Simulation summary

According to r²SCAN, Sc₂Ni₃MnGe₄ (P-4m2) (on the lattice of Y2Ni3MnGe4) (remark: doubtful) has a net spin moment of 0.37 μ_B/atom.

At the r²SCAN level, Gd₂CuO₄ (I4/mmm) (-2.4% uniaxial strain along [100], other dimensions held) shows a net spin moment of 2.01 μ_B/atom.

At the GGA-PBEsol level, TiNbCu4Al2 (P4/mmm) (+1% biaxial strain in the (001) plane) (remark: doubtful) shows a net spin moment of 0.08 μ_B/atom.

According to r²SCAN, Mg2CuAs2O8 (P-1) has a net spin moment of 0.08 μ_B/atom.

According to HSE, MgFeCl₆ (R-3) (spins alternating (10-11) planes) has a net spin moment of 0.00 μ_B/atom.

According to r²SCAN, Zn₂NiO₃ (P-3m1) has a net spin moment of 0.33 μ_B/atom.

According to WC, ErPdAs (F-43m) has a net spin moment of 0.91 μ_B/atom.

At the PBEsol+SOC level, NbCo₂ (P6₃/mmc) shows a net spin moment of 0.24 μ_B/atom.

According to OFR2, MnFeGe (P6₃/mmc) (at 6 GPa) has a net spin moment of 0.91 μ_B/atom.

According to GGA-PBEsol, FeS₂I (C2/m) (+4.5% biaxial strain in the (001) plane, other dimensions held) has a net spin moment of 0.00 μ_B/atom.

At the rev-vdW-DF2 level, Hf₃CrSe₈ (P-3m1) shows a net spin moment of 0.21 μ_B/atom.

According to N12, SrYFe₂O₅ (P4/mmm) has a net spin moment of 0.66 μ_B/atom.

According to MS-B86bl, C₁₂H₈Br₂CuN₄ (P-1) has a net spin moment of 0.04 μ_B/atom.

At the rVV10 level, Hf2VS2Se4 (P-3m1) (+1.6% uniaxial strain along [0001], other dimensions held) shows a net spin moment of 0.12 μ_B/atom.

At the GGA-PBEsol level, VAu2 (Cmcm) (-4.5% uniaxial strain along [100], other dimensions held) shows a net spin moment of 0.00 μ_B/atom.

According to PBEsol+U, Li₂MnGeSe₄ (I-42m) (spins parallel) has a net spin moment of 0.62 μ_B/atom.

At the v2-sregTM level, Mn₂SiGe (P2₁) shows a net spin moment of 0.50 μ_B/atom. In the lab, MnSi0.5Ge0.5 (alloy, B20 cubic chiral, P213) shows a saturation moment per atom of 0.5 μB (high-field magnetization).

At the GGA-PBEsol level, Ce₂FeGe₄ (Amm2) (-2% uniaxial strain along [100]) shows a net spin moment of 0.12 μ_B/atom.

At the BEEF-vdW level, Mn₄ZnGaC₂ (P-6m2) shows a net spin moment of 1.04 μ_B/atom.

At the rVV10+SOC level, SO4 (C2/c) shows a net spin moment of 0.40 μ_B/atom.

According to AM05+U, NpCl₃ (P6₃/m) has a net spin moment of 1.00 μ_B/atom.

At the rev-vdW-DF2 level, MnRuIr4 (P2/m) shows a net spin moment of 0.25 μ_B/atom.

At the mTASK level, CdCr₂GeO₆ (R3) shows a net spin moment of 0.60 μ_B/atom.

At the GGA-PBEsol level, Ti2Nb2CoAl7 (Imm2) shows a net spin moment of 0.05 μ_B/atom.

According to AM05, NaTi₂O₄ (Pnma) has a net spin moment of 0.14 μ_B/atom.

At the GGA-PBEsol level, NiAg₂CuO₄ (P2/m) (+0.5% biaxial strain in the (001) plane) shows a net spin moment of 0.09 μ_B/atom.

According to rMS-RPBEl, Mn₂RuAuSb₂ (P-4m2) (+3% uniaxial strain along [110], other dimensions held) has a net spin moment of 1.31 μ_B/atom.

According to r²SCAN, NaCrSe₂ (P-3m1) (at 4.5 GPa) has a net spin moment of 0.75 μ_B/atom. As measured, NaCrSe2 (R-3m) at ambient pressure has a saturation moment per atom of 0.75 μB (single crystal, in a saturating field, 2 K, SQUID magnetometry).

According to TM, W₃Ni (Pm-3n) (on the lattice of Cr3Ni) has a net spin moment of 0.00 μ_B/atom.

At the GGA-PBEsol level, CoNi₂Pd (P4/mmm) (+2% biaxial strain in the (001) plane, other dimensions held) shows a net spin moment of 0.84 μ_B/atom.

At the HSE level, ZnMn₂TiO₆ (R3) (-0.75% biaxial strain in the (0001) plane) shows a net spin moment of 0.20 μ_B/atom.

According to HSE, FeNi₂Se₄ (C2/m) (spins parallel) has a net spin moment of 0.05 μ_B/atom.